DFT results

When GdNbO4 (C2/c) (-1% uniaxial strain along [010]) is calculated with DFT-PBEsol, the a-axis lattice constant is 7.068 Å, the b is 10.92 Å, the length of lattice vector c is 5.096 Å, the calculated density is 7.033 g cm⁻³, the nearest-neighbor distance averaged over all atoms is 1.958 Å and the smallest first-neighbour distance of gadolinium is 2.331 Å. In the lab, GdNbO4 (C2/c) shows b = 11.09 Å (diffraction, on the paper's own axes). When orthorhombic C2HCl5 (Pnma) ([001] axis strained uniaxially by +1.6%) is calculated with r2SCAN+D4, the electron effective mass m* is 1.75 m0. When Zr2I5Cl (Amm2) is calculated with vdW-DF3-opt2, the volume per atom is 36.5 Å³ per atom. When rhombohedral potassium hexafluoroiridate(V) (R-3m) is calculated with DFT (LDA), the largest atomic spin magnetic moment is 0.855 μ_B. We ran DFT (LDA) on CaSbNO2 (I4/mcm) and found that its formation energy is -1.74 eV per atom. When hexagonal lead disulfide (P63mc) is calculated with hybrid DFT (HSE06), the theoretical E_gap is 0.74 eV. When cubic ZrRuMnAl (F-43m) is calculated with MACE-MPA-0 (machine-learned potential), the volume per atom is 15.6 Å³ per atom. When hexagonal RbCaLuF6 (P-6) is calculated with WC, the volume per atom is 13.4 Å³ per atom. We ran r2SCAN+D3(BJ) on trigonal WNb2S4Se2 (P3m1) ((0001) biaxial strain, ε = +1.5%) and found that its theoretical E_gap is 0.00 eV. We ran AM05 on Ti3Nb2V2N7 (R3m) (at 20 GPa) and found that its theoretical E_gap is 0.00 eV. We ran DFT-PBEsol on hexagonal Au2PbGa2 (P63/mmc) and found that its c11 is 99.25 GPa, its c12 is 72.48 GPa, its c13 is 64.58 GPa, its c33 is 122.7 GPa and its c44 is 17.86 GPa. When trigonal In5AlP4Sb2 (P3m1) is calculated with DFT (r2SCAN), the volume per atom is 27.8 Å³ per atom. When monoclinic Na4GaBr5 (C2/m) (with the lattice vectors of Na4GaI5) is calculated with hybrid DFT (HSE06), the theoretical E_gap is 4.41 eV. We ran DFT (r2SCAN) on hexagonal Au2SnBi (P-6m2) (P-6m2 atomic arrangement with 100% mixed pairs) and found that its volume per atom is 24.5 Å³ per atom. We ran r2SCAN+rVV10 on SnY4S7 (P-3m1) (at 1.5 GPa) and found that its relative change in volume ΔV/V_0 is -3.618 %. We ran PET-OMAD-S (machine-learned potential) on orthorhombic B4N3P (Amm2) and found that its arithmetic mean of the Voigt and Reuss shear moduli is 217.0 GPa, its modulus of elasticity (Hill average) is 515.6 GPa, its polycrystalline Poisson's ratio ν (Hill average) is 0.188, its estimated Vickers hardness (empirical correlation) is 32.77 GPa, its longitudinal wave velocity of the polycrystalline aggregate is 13.07 km s⁻¹ and its polycrystalline shear wave velocity is 8.100 km s⁻¹.